First-principles data

WO2 [I41/amd, tetragonal] by rev-vdW-DF2 → formation energy -1.94 eV/atom [measured: WO2 (P21/c): formation enthalpy -589.9 kJ/mol, or -2.038 eV/atom]
HfPtNi4 [F-43m, cubic] by BLYP → density of states within about 0.2 eV of the Fermi level 0.982 states/eV per atom